r2SCAN+rVV10 run on Rb2ThPbS4 in P2/m, Br substituting for S (next to 1 Pb, 3 Rb and 2 Th), 25% Br (remark: doubtful: the cells may differ in a second way, such as a distortion that only some of them made, so their differences needn't come from the stated change) finished: theoretical largest energy gap near the Fermi level = 1.827 eV, theoretical ε(lowest unoccupied) − ε(highest occupied) = 0.000 eV
HISS run on orthorhombic Ge2N2O in Cmc2_1, bromine atom occupying a nitrogen lattice site (Br_N), 1 in 16 finished: theoretical largest energy gap near the Fermi level = 3.084 eV, theoretical ε(lowest unoccupied) − ε(highest occupied) = 3.084 eV
optPBE-vdW run on La2OSeF2 in R-3m, Bi substituting for Se, 16.7% Bi (remark: doubtful: the moment doesn't fit the electron count, so bands are partly filled on this k-mesh) finished: theoretical largest energy gap near the Fermi level = 1.296 eV, theoretical ε(lowest unoccupied) − ε(highest occupied) = 0.000 eV
HLE17 run on rhombohedral K2MgC2O6 in R-3m finished: theoretical largest energy gap near the Fermi level = 4.982 eV, theoretical ε(lowest unoccupied) − ε(highest occupied) = 4.982 eV
HSE06 run on ferroelectric lithium tantalate in R3c, hafnium atom occupying a lithium lattice site (Hf_Li), 1 in 8 finished: theoretical largest energy gap near the Fermi level = 4.315 eV, theoretical ε(lowest unoccupied) − ε(highest occupied) = 0.000 eV; vs experiment: undoped LiTaO3 (R3c): band gap = 4.8 eV (powder, UV-vis diffuse reflectance)
HSE06+D3(BJ) run on Mo2SnS6 in P3m1 finished: theoretical largest energy gap near the Fermi level = 0.494 eV, theoretical ε(lowest unoccupied) − ε(highest occupied) = 0.494 eV
DD-r2SCANH run on orthorhombic strontium hafnate in Cmcm, calcium atom occupying a strontium lattice site (Ca_Sr) (4-fold site), 1 in 8 finished: theoretical largest energy gap near the Fermi level = 6.727 eV, theoretical ε(lowest unoccupied) − ε(highest occupied) = 6.727 eV; vs experiment: undoped SrHfO3 (cubic perovskite, Pm-3m): band gap = 6.1 eV
GAM run on La3CuSnSe7 in P63 finished: theoretical largest energy gap near the Fermi level = 1.116 eV, theoretical ε(lowest unoccupied) − ε(highest occupied) = 1.116 eV
WC run on trigonal RbMgBiCl6 in P312 finished: theoretical largest energy gap near the Fermi level = 3.896 eV, theoretical ε(lowest unoccupied) − ε(highest occupied) = 3.896 eV
HSE06 run on monoclinic Ga2Al4N3P3 in Cm finished: theoretical largest energy gap near the Fermi level = 1.058 eV, theoretical ε(lowest unoccupied) − ε(highest occupied) = 1.058 eV
B3PW91 run on spinel zinc gallate finished: theoretical largest energy gap near the Fermi level = 4.628 eV, theoretical ε(lowest unoccupied) − ε(highest occupied) = 4.628 eV
PBEsol run on monoclinic ScGaAl6N8 in Pm, neutral nitrogen vacancy defect (Vac_N) (site 2 of 8), 32-atom cell finished: theoretical largest energy gap near the Fermi level = 1.444 eV, theoretical ε(lowest unoccupied) − ε(highest occupied) = 0.000 eV